DFT results

Compound & Space group & System & expt. & Method & Remark & Formation enthalpy [eV/atom] \\
\hline
tetragonal Sr2HfZrO6 & P4/mcc & - & - & PBE & doubtful: it includes the strain energy of another functional's geometry & -3.44 \\
orthorhombic RuPC & Pmm2 & - & - & MACE-MPA-0 (machine-learned potential) & - & 0.40 \\
Sn4S5Se3 & Cm & Cm order with 46% unlike pairs & - & LDA & doubtful: it includes the strain energy of another functional's geometry & -0.44 \\
tetragonal Co2Mn & I4/mcm & - & - & PBEsol & - & 0.30 \\
SnZrTiS6 & - & ultrathin sheet & - & PBE+rVV10L & - & -1.03 \\
rhombohedral Pb3Mg2S4Se & R3m & - & - & MACE-MPA-0 (machine-learned potential) & - & -0.83 \\
trigonal MnCdSeTe & P3m1 & - & - & PET-OMat-S (machine-learned potential) & - & -0.28 \\
NaCl-type HgSe & - & - & HgSe (F-43m): formation enthalpy -46 kJ/mol (298 K, thermochemical tables) & PBEsol & - & -0.11 \\